Calculated properties

At the PET-MAD-S 1.6 (machine-learned potential) level, Nb3Ta3Al2 intermetallic (Pmm2, #25) shows a softest optical mode frequency at q = 0 (negative if unstable) of 82.62 1/cm.
At the PET-OMAD-S (machine-learned potential) level, the indium gallium oxide InGa3O6 (R3, #146) (+1.2% uniaxial deformation along [0001]) shows a softest optical mode frequency at q = 0 (negative if unstable) of 133.9 1/cm.
According to PBEsol, PtAu intermetallic (P-6m2, #187) (biaxially strained by +0.75% in the (0001) plane) has a softest optical mode frequency at q = 0 (negative if unstable) of 40.84 1/cm.
According to PBE, Al3PAsSb (P3m1, #156) (+1% uniaxial deformation along [11-20]) has a softest optical mode frequency at q = 0 (negative if unstable) of 54.49 1/cm.
According to Stillinger-Weber (force field), Hg5S3Se2 (I-4m2, #119) has a softest optical mode frequency at q = 0 (negative if unstable) of 38.98 1/cm.
At the PET-OMat-S (machine-learned potential) level, CoPtPdNi (Cmmm) shows a softest optical mode frequency at q = 0 (negative if unstable) of 69.14 1/cm.
At the PET-OMAD-S (machine-learned potential) level, AuScSe2 (P3m1) (-1.2% biaxial strain in the (11-20) plane) shows a softest optical mode frequency at q = 0 (negative if unstable) of 63.59 1/cm.
According to PBE, the zirconium titanium nitride ZrTi7N4 (Amm2, #38) has a softest optical mode frequency at q = 0 (negative if unstable) of 70.07 1/cm.
According to PBEsol, AlGaN2 (P4/mmm) has a softest optical mode frequency at q = 0 (negative if unstable) of 223.4 1/cm and an average electronic part of the relative permittivity of 6.497. Experimentally, Al0.5Ga0.5N (alloy, P63mc) has an electronic permittivity of 4.4 (film, in the basal plane, infrared ellipsometry).
According to SevenNet-0+D3(BJ) (machine-learned potential), the barium bismuth niobium oxide Ba2BiNbO6 (Amm2, #38) has a softest optical mode frequency at q = 0 (negative if unstable) of 44.92 1/cm.
According to PET-OMat-S (machine-learned potential), AuPd2Ge (Fm-3m) has a softest optical mode frequency at q = 0 (negative if unstable) of 102.5 1/cm.
At the PBE level, the magnesium zinc oxide MgZnO2 (P3m1, #156) (pressurized to 15 GPa) shows a softest optical mode frequency at q = 0 (negative if unstable) of 127.6 1/cm, an average electronic part of the relative permittivity of 3.632 and a polarization-averaged long-wavelength refractive index of 1.906.